Calculated properties

rev-vdW-DF2 gives a sheet of MnP2SnS6 (C2) (1 layer) a net spin moment of 0.50 Bohr magnetons per atom.

LDA (VWN) gives the Fe-Cu compound FeCu (#123) a net spin moment of 1.22 Bohr magnetons per atom. In experiments on FeCu (alloy, Fm-3m), the saturation moment per atom is 1.162 μB (0 K, saturation magnetization).

DFT (LDA) predicts that Ni2Cu (P-3m1) has a net spin moment of 0.29 Bohr magnetons per atom.

AM05 predicts that a (010)-oriented surface of Fe-Co compound Fe₂Co (#69) (d_slab = 6.0 Å) has a net spin moment of 2.32 Bohr magnetons per atom.

WC predicts that MnFe2CoNi2 (P2/m) has a net spin moment of 1.99 Bohr magnetons per atom.

DFT-PBEsol gives a (001)-oriented surface of Co-Cu compound Co₂Cu₃ (#71) (d_slab = 18.9 Å) a net spin moment of 0.62 Bohr magnetons per atom.

DFT (LDA) predicts that a (100)-oriented surface of RuCoGeSi (#4) (d_slab = 13.9 Å) has a net spin moment of 0.06 Bohr magnetons per atom.

DFT-PBE gives a (101)-oriented surface of KNi₂S₂ (potassium nickel sulfide) (#139) (d_slab = 3.7 Å) (remark: doubtful) a net spin moment of 0.10 Bohr magnetons per atom.

DFT-PBEsol predicts that a (001)-oriented surface of Ni (d_slab = 6.9 Å) has a net spin moment of 0.66 Bohr magnetons per atom.

r2SCAN+rVV10 gives a (001)-oriented surface of Co₃B (cobalt boride) (#62) (d_slab = 6.5 Å) a net spin moment of 1.12 Bohr magnetons per atom.

DFT (r2SCAN) predicts that the (110) surface of CoCuAl2 (P4/mmm) (10.1 Å film) has a net spin moment of 0.20 Bohr magnetons per atom.

DFT-PBEsol gives Mn₂CoIrSi₂ (manganese cobalt iridium silicide) (#26) a net spin moment of 0.99 Bohr magnetons per atom.

DFT-PBEsol gives NiCuO₄ (nickel copper oxide) (#74) a net spin moment of 0.11 Bohr magnetons per atom.

DFT (LDA) predicts that TiVO₄ (titanium vanadium oxide) (#65) has a net spin moment of 0.17 Bohr magnetons per atom.

hybrid DFT (HSE06) predicts that a (100)-oriented surface of orthorhombic GdScO₃ (d_slab = 11.5 Å) has a net spin moment of 1.40 Bohr magnetons per atom.

WC predicts that VWO₄ (vanadium tungsten oxide) (#7) has a net spin moment of 0.19 Bohr magnetons per atom.

DFT-PBEsol predicts that a (101)-oriented surface of BaMn₂P₂ (barium manganese phosphide) (#139) (d_slab = 7.2 Å) has a net spin moment of 0.84 Bohr magnetons per atom.

DFT-PBEsol gives a 2D sheet of CdI2-type FeBr₂ (3 monolayers) a net spin moment of 1.33 Bohr magnetons per atom.

DFT-PBE predicts that a (100)-oriented surface of Co-Pd compound Co₆Pd (#12) (d_slab = 8.4 Å) has a net spin moment of 1.58 Bohr magnetons per atom.

PW91 predicts that a (001)-oriented film of Co-Pt-Ni compound CoPtNi (thickness ≈ 13 Å, indexed as {0001} in the underlying hexagonal cell) has a net spin moment of 0.98 Bohr magnetons per atom.

DFT-PBEsol predicts that beta-CsCrCl₃ (remark: not the ground state) has a net spin moment of 0.80 Bohr magnetons per atom.

DFT-PBE gives TiCoGe (P-62m) a net spin moment of 0.08 Bohr magnetons per atom.

vdW-DF-cx predicts that a (001)-oriented surface of Pt-Ni compound PtNi₂ (#10) (d_slab = 12.5 Å) has a net spin moment of 0.56 Bohr magnetons per atom.

DFT (r2SCAN) predicts that VZr₂NbO₈ (vanadium zirconium niobium oxide) (#82) has a net spin moment of 0.17 Bohr magnetons per atom.